In experiments on LaLuO3 (Pnma), the optical gap is 5.6 eV (at an unstated temperature, on a single crystal). LaLuO3 (P3m1) (+1.6% biaxial strain in the (0001) plane, other dimensions held) was studied in hybrid DFT (HSE06), where its calculated bandgap energy equals 5.70 eV.

A sheet of BiVTe3 was studied in r2SCAN+D3(BJ), where its total magnetic moment per atom equals 0.40 μ_B/atom.

HgZnS2 (P6_3mc) (+1.6% uniaxial strain along [11-20]) was studied in WC, where its calculated bandgap energy equals 0.46 eV.

Cu3Au3Sn2 (P-6m2) (+0.8% biaxial strain in the (10-10) plane) was studied in DFT-PBEsol, where its near-Fermi-level density of states (DOS, window half-width ≈ 0.2 eV) equals 0.269 states/eV per atom, its energy difference ΔE with respect to the unstrained lattice equals 0.391 meV/atom and its average in-plane stress (tensile positive) equals 0.278 GPa.

InAlN2 (P3m1) (-1% biaxial strain in the (0001) plane) was studied in DFT-PBE, where its ε_zz (z normal to the (0001) plane) equals 0.630 %.

Within DFT-PBEsol, a sheet of WSSe (-1.2% biaxial strain in its plane) (remark: doubtful) is found to have an ionization potential (IP) of 5.74 eV.

Y2Bi2AsCl (P3m1) was studied in LDA+SOC, where its near-Fermi-level density of states (DOS, window half-width ≈ 0.4 eV) equals 0.725 states/eV per atom.

InGaNSb (R3m) was studied in r2SCAN+D3(BJ), where its near-Fermi-level density of states (DOS, window half-width ≈ 0.2 eV) equals 0.186 states/eV per atom.

Experiment gives KCoO2 (tetragonal, P4/nmm) a density of 3.65 g/cm³ (powder, directly measured, not X-ray density). KCoO2 (I-42d) was studied in DFT-PBE, where its unit cell dimension a equals 5.761 angstrom, its unit cell dimension c equals 7.294 angstrom, its mass density equals 3.567 g cm⁻³ and its average nearest-neighbour interatomic distance equals 2.073 angstrom.

Within PBE0, Ge3Si (P-6m2) (+2% uniaxial strain along [0001]) is found to have a calculated bandgap energy of 1.39 eV.

Experimentally, La2Ti2O7 (P21) has a volume of 12.65 Å³/atom (diffraction). Within SevenNet-0 (machine-learned potential), orthorhombic La2Ti2O7 (Cmc2_1) is found to have an average volume per atom of 13.1 Å³/atom.

Measurements on Nd2NiO4 (P42/ncm) find an ordered moment of 3.2 μB (for Nd, at 1.5 K, by neutron diffraction, on a polycrystal). Within hybrid DFT (HSE06), Nd2NiO4 (I4/mmm) (+2% biaxial strain in the (110) plane) is found to have a maximum local spin moment of 2.826 Bohr magnetons.

Within DFT-PBE, ScInGaN3 (C2/m) is found to have a calculated bandgap energy of 1.74 eV.

Within DFT-PBE, LuFeCo4Al7 (Imm2) is found to have a unit cell dimension a of 5.060 angstrom, a b of 8.449 angstrom and a unit cell dimension c of 8.439 angstrom.

Within PBE+U, MgMn4O9 (P4/n) is found to have an average volume per atom of 10.1 Å³/atom.

Within DFT (r2SCAN), MoSiC2 (P3m1) (+1% biaxial strain in the (10-10) plane) (remark: without LO-TO splitting) is found to have a highest phonon wavenumber at q = 0 (without LO–TO splitting) of 773 cm^-1.

Sr2CaF6 (Immm) was studied in SevenNet-l3i5 (machine-learned potential), where its average volume per atom equals 15.8 Å³/atom.

CuBiH4 (Cmmm) (at 2 GPa) was studied in DFT (LDA), where its near-Fermi-level density of states (DOS, window half-width ≈ 0.2 eV) equals 0.237 states/eV per atom.

PdCoOS (R3m) was studied in SevenNet-l3i5 (machine-learned potential), where its elastic modulus C44 equals 15.10 GPa, its Poisson's ratio ν_H in the Hill approximation equals 0.392, its longitudinal acoustic velocity (polycrystalline average) equals 5.268 km s⁻¹, its polycrystalline transverse sound velocity equals 2.222 km s⁻¹ and its Θ_D (elastic) equals 316.2 K.

In experiments on HfSi (Pnma), the formation enthalpy is -142 kJ/mol (298 K). FeB-type HfSi (Pnma) was studied in DFT-PBEsol, where its enthalpy of formation equals -0.90 eV per atom.

Within MACE-MPA-0 (machine-learned potential), La2GaAlO6 (P4/mmm) (remark: without LO-TO splitting) is found to have a highest phonon wavenumber at q = 0 (without LO–TO splitting) of 649 cm^-1.

BaCuMnF6 (P-31c) was studied in PBE+U, where its total magnetic moment per atom equals 0.44 μ_B/atom.

As measured, Si0.75Ge0.25 (diamond-type random alloy, Fd-3m) has a highest zone-centre phonon of 502 cm⁻¹ (film, 300 K, Raman scattering). GeSi3 (P3m1) was studied in PET-OMAD-S (machine-learned potential) (remark: without LO-TO splitting), where its highest phonon wavenumber at q = 0 (without LO–TO splitting) equals 484 cm^-1.

Within DFT-PBE, Pr12Mn5Bi (Immm) is found to have a unit cell dimension a of 10.00 angstrom, a b of 10.09 angstrom and a unit cell dimension c of 10.42 angstrom.